According to r²SCAN, orthorhombic SrPdCd4 (Pmma) has a ρ_calc of 7.51 g/cm^3, an energy relative to competing phases of 19 meV per atom, a cohesive energy (E_coh) of 2.07 eV atom⁻¹ and a density of states at the Fermi level of 0.42 per eV per atom.
At the r²SCAN level, monoclinic SrNiZn (C2/m) shows a ρ_calc of 5.45 g/cm^3, an energy relative to competing phases of 51 meV per atom, a cohesive energy (E_coh) of 2.78 eV atom⁻¹ and a density of states at the Fermi level of 0.61 per eV per atom.
At the r²SCAN level, cubic Hg2Ir2O7 (Fd-3m) shows a calculated band gap of 0.00 eV.
According to r²SCAN, tetragonal ThFe2Ge2 (I4/mmm) (no spin) has an average volume per atom of 16.5 Å^3/atom.
At the r2SCAN+rVV10 level, rhombohedral CaMgS2 (R-3m) (anion: S) shows a hydrolysis energy (forming H2S) of -0.44 eV per H₂O.
At the r2SCAN+rVV10 level, tetragonal PbTm2Se4 (I-42d) (remark: 4f moments left out) shows a magnetization M of 0.00 μB/atom.
At the r²SCAN level, LiNbO3-type ZnSnO3 (R3c) shows a modulus of rigidity (G) of 84 GPa and an E of 221 GPa.
According to r2SCAN+rVV10, triclinic NbSe2Cl2 (P-1) has a modulus of rigidity (G) of 17 GPa and an E of 44 GPa.
At the HSE06 level, monoclinic Cu2HgIn2S5 (Cm) shows a formation energy of -0.55 eV atom⁻¹.
According to r²SCAN, monoclinic LiTi2O4 (C2/m) has a magnetization M of 0.00 μB/atom.
At the the study of a defect in HSE06 (with r2SCAN's lattice and size correction) level, a Fe substitutional on Zn (Fe(Zn)) in Zn2SiO4-III (Pnma) shows a donor ionisation energy E_C − E_D calculated with HSE06 of 2.29 eV and a deepest defect transition level measured from the nearer of the VBM and CBM (HSE06) of 2.29 eV.
According to r²SCAN, ErAsSe (Pnma) has a modulus of rigidity (G) of 56 GPa and an E of 136 GPa.
In the lab, PbS (Fm-3m) shows a volume of 25.86 Å³/atom (120 K, diffraction). At the vdW-DF3-opt2 level, orthorhombic PbS (Cmcm) shows an average volume per atom of 25.9 Å^3/atom.
As measured, CuInS2 (I-42d) has a volume of 21.20 Å³/atom (diffraction). At the HSE06 level, chalcopyrite CuInS2 shows an average volume per atom of 21.5 Å^3/atom.
According to r²SCAN, Hf3Co8In (P3m1) has a ρ_calc of 11.36 g/cm^3, an energy relative to competing phases of 44 meV per atom, a cohesive energy (E_coh) of 5.16 eV atom⁻¹ and a density of states at the Fermi level of 0.95 per eV per atom.
At the r²SCAN level, rhombohedral CuGePSe(01-15) (R3m) shows a surface formation energy of 0.59 J/m^2.